First-principles data

Al5P2AsSb2 (P1) by HSE06 → calculated band gap 1.40 eV
ZrPt₃ (I4/mmm) by OFR2 → calculated band gap 0.00 eV
D03 Cu₃Sn by LDA → calculated band gap 0.00 eV [measured: Cu3Sn (phase not stated): band gap = 0 eV (a metal, no gap)]
Sn4GeTe5 (I4/mmm), -1.5% uniaxial strain along [001] by HSE06 → calculated band gap 0.21 eV
hexagonal LiO (P63/mmc), -4.5% biaxial strain in the (10-10) plane, other dimensions held by QSGW → calculated band gap 7.73 eV [measured: unstrained LiO (P63/mmc): optical gap = 3.0 eV (powder, 295 K, UV/Vis diffuse reflectance)]
ZrCu₂Sn (P6₃/mmc), (0001) in-plane biaxial strain of -1.2% by HSE06 → calculated band gap 0.00 eV
ordered HgS₀.₂₅Te₀.₇₅ (P4̄3m) by HSE06 → calculated band gap 0.00 eV
NiCuIn2Bi4 (P3m1) by r²SCAN → calculated band gap 0.00 eV
AgZnTe₂ (I4̄2d), +3% [110] uniaxial strain, lateral dimensions fixed by HSE06 → calculated band gap 0.00 eV
Zn₂LaSi₂ (P4/mmm) by r²SCAN → calculated band gap 0.00 eV
Pb₅HgS₃Te₃ (P3m1) by r2SCANh → calculated band gap 0.94 eV
ordered Mg₀.₅Cd₀.₅Cl (R3̄m) by HSE06 (remark: doubtful: the gap is so narrow that the bands may be crossed or inverted) → calculated band gap 0.14 eV
Nb₈V (I4/mmm), -2.4% [001] uniaxial strain, lateral dimensions fixed by GGA-PBEsol → calculated band gap 0.00 eV
Mg6SnAl (P4/mmm), +1.5% biaxial strain in the (100) plane, other dimensions held by r²SCAN → calculated band gap 0.00 eV
InAl3Sb2As2 (R3m), -2.25% biaxial strain in the (0001) plane, other dimensions held by HSE06 → calculated band gap 0.44 eV
Fe2InSi (P4/mmm), spins alternating (100) planes by HSE06 → calculated band gap 0.00 eV
cubic TiAl₃, +1.5% (001) biaxial strain, out-of-plane dimension fixed by MN15-L → calculated band gap 0.00 eV [measured: unstrained TiAl3 (phase not stated): band gap = 0 eV (metallic, no gap)]
W₄Nb₃ReSn₄ (Amm2) by r²SCAN → calculated band gap 0.00 eV
YTaO4 (P-4m2), at 7.5 GPa by GW (G₀W₀@LDA) → calculated band gap 3.91 eV [measured: YTaO4 (phase not stated): optical gap = 5.1 eV (undoped, absorption and luminescence spectra)]
AgInTe₂ (P2₁) by HLE17 → calculated band gap 0.40 eV [measured: AgInTe2 (I-42d): band gap = 1.04 eV]
tetragonal SrCuO₂, (100) in-plane biaxial strain of -1.2% by HSE06 → calculated band gap 0.00 eV [measured: SrCuO2 (Cmcm): optical gap = 1.42 eV (roughly, for light polarised along the Cu–O chains, at 300 K, by optical absorption and photoreflectance, on a single crystal)]
Ta₂CrS₆ (P3̄1m) by MS0 → calculated band gap 0.00 eV
TiTaFeRh (F4̄3m) by r2SCAN+rVV10 → calculated band gap 0.00 eV
ordered Sn₀.₅Si₂.₅N₄ (Pm), [010], [001] shear strain component = +6.75% by GW (G₀W₀@r2SCAN) → calculated band gap 5.04 eV
rhombohedral ZnIn₂S₄ (R3m) by CAM-B3LYP → calculated band gap 4.09 eV [measured: band gap = 2.99 eV (single crystal, 91 K, optical absorption)]
SrLiP (P6₃/mmc) by HSE06 → calculated band gap 2.00 eV
C₁₀H₈Br₂F₂Sb₂Pt (P1̄) by r2SCAN+D3(BJ) → calculated band gap 0.44 eV
NaNbWO₆ (P4̄2₁m), +1% (001) biaxial strain, out-of-plane dimension fixed by GW (G₀W₀@HSE06) → calculated band gap 4.32 eV
MnSn₂ (P4/mmm) by PBEsol+DMFT (remark: not the ground state) → calculated band gap 0.00 eV
MgPd₃Cu₂ (P3̄m1), (101̄0) in-plane biaxial strain of +4.5% by rSCAN → calculated band gap 0.00 eV
ZrNbCN (Pmma), -0.5% biaxial strain in the (001) plane by HISS → calculated band gap 0.00 eV
Ti₈CoIr (P2₁/m), [001], [100] shear strain component = +2.25% by HSE06 → calculated band gap 0.00 eV